With DFT-r2SCAN, we obtain for an interstitial O atom in κ-Os₄Hf₉B a binding energy (BE) of one additional O atom of 5.99 eV, a ΔV on adding one O atom of -0.3 Å3 and a net cell magnetic moment change ΔM for one added O atom of 0.00 μ_B.
With DFT-r2SCAN, we obtain for Au₁₁PdZr₃₃C₃₀ [P3, #143] a formation energy of -0.85 eV atom⁻¹.
Calculations on GaScS₃ [C2/c, #15] with DFT-r2SCAN yield a calculated bandgap energy of 1.44 eV.
With the study of doping limits (r2SCAN, against HSE06's band edges), we obtain for InY₃Se₆ [Pnnm, #58] a p-type doping limit relative to the valence band maximum of -0.16 eV and an n-type doping limit (E_CBM − EF) of 0.14 eV.
With DFT-PBEsol, we obtain for the (011̄2) facet of KGe₂As₃O₁₂ [R3̄, #148] an E_surf of 0.57 J/m2.
With DFT-r2SCAN, we obtain for GaCd₅Li₇Ge₃O₁₆ [P1, #1] a theoretical density of 4.97 g/cm3, a signed distance to the hull of all other phases (positive above) of 25 meV atom⁻¹ and an E_coh per atom of 4.25 eV atom⁻¹.
With DFT-r2SCAN, we obtain for LuRbCs₂H₆ [Fm3̄m, #225] a volume per atom of 22.7 Å³ per atom.
When VF4 (P21/m) is measured, the density is 3.15 g/cm³. Calculations on VF4 [C2/c] with r2SCAN+U+rVV10 yield a theoretical density of 3.28 g/cm3 and a signed distance to the hull of all other phases (positive above) of 27 meV atom⁻¹.
With DFT-HSE06, we obtain for RbNbO2 [P63/mmc] a calculated bandgap energy of 1.46 eV.
Calculations on Ta₃MnS₆ [P6₃/mcm, #193] with r2SCAN+rVV10 yield a formation energy of -1.29 eV atom⁻¹.
Calculations on the (110) facet of L21 AlHfCo₂ with DFT-r2SCAN yield an E_surf of 2.37 J/m2.
With DFT-PBEsol, we obtain for Ir₅Mg₈Ac₁₂ [F4̄3m, #216] a total magnetic moment per atom of 0.00 μB/atom.
With r2SCAN+rVV10, we obtain for Sc6PbB10Bi [P3m1] an average surface energy of the equilibrium crystal shape of 0.73 J/m2, a fraction of the Wulff shape covered by the predominant {hkl} family of 77 %, a Wulff shape flatness of 7.22, a degree of elongation of the equilibrium particle shape of 1, an equilibrium morphology sphericity of 0.53 and a formation energy ΔEf for a 5 nm crystallite of -0.647 eV atom⁻¹.
Calculations on ordered Sr₀.₅Ca₀.₅NiBN [Pmma, #51] with r2SCAN+rVV10 yield a theoretical density of 4.97 g/cm3, a signed distance to the hull of all other phases (positive above) of 29 meV atom⁻¹, an E_coh per atom of 5.44 eV atom⁻¹ and an electronic density of states at the Fermi level N(EF) of 0.12 per eV per atom.
Experiment gives BaTe (cubic, Fm-3m) an ionisation energy of 4.8 eV (298 K, photoelectric threshold) and an electron affinity of 1.43 eV (298 K). With band alignment in G0W0 (on r2SCAN's bands), we obtain for the (100) surface of rock-salt BaTe [Fm-3m] an ionization energy (G0W0) of 5.55 eV and an EA (G0W0, most stable surface) of 2.54 eV.
Calculations on AlAgCu [P2/m, #10] with DFT-r2SCAN yield a theoretical density of 7.56 g/cm3, a signed distance to the hull of all other phases (positive above) of 61 meV atom⁻¹, an E_coh per atom of 3.55 eV atom⁻¹ and an electronic density of states at the Fermi level N(EF) of 0.22 per eV per atom.
With DFT-r2SCAN, we obtain for a neutral vacancy on the O sublattice in Nb₂₉TaO₃₁ [P4, #75] a net moment change per monovacancy (ΔM_vac) of 0.00 μ_B.
With r2SCAN+U, we obtain for LiCrSiO4 [Pnma] a formation energy of -2.71 eV atom⁻¹.
With DFT-r2SCAN, we obtain for Pt₃RhP₈ [R3̄, #148] a formation energy of -0.74 eV atom⁻¹.
When AgI (P63mc) is measured, the band gap is 2.8 eV. When AgI (wurtzite, P63mc) is measured, the band gap is 2.8 eV (300 K). When AgI (β) is measured, the density is 5.67 g/cm³ (β form or βγ mixture at ordinary temperature). With HSE06+D3, we obtain for AgI [I4/mmm, #139] a calculated minimum direct band gap of 2.25 eV, a calculated SOC-corrected band gap of 1.30 eV, a theoretical density of 6.57 g/cm3 and a signed distance to the hull of all other phases (positive above) of 51 meV atom⁻¹.
Calculations on the (001) facet of SnPbK₂Br₂Cl₄ [P2₁/m, #11] with r2SCAN+rVV10 yield an E_surf of 0.14 J/m2.
Calculations on Nb2AuC [P-3m1] with DFT-r2SCAN yield an elastic shear modulus of 64 GPa and a Young's modulus of 172 GPa.
With an optimally tuned hybrid (PBE-based, with a spin-orbit correction), we obtain for ordered CuIn₀.₄Al₀.₆O₂ [C2/m, #12] a calculated difference between the minimum direct gap and the fundamental gap with the optimally tuned hybrid functional of 0.02 eV.
Calculations on Ru₃TiO₈ [Immm, #71] with DFT-r2SCAN yield an elastic shear modulus of 102 GPa and a Young's modulus of 270 GPa.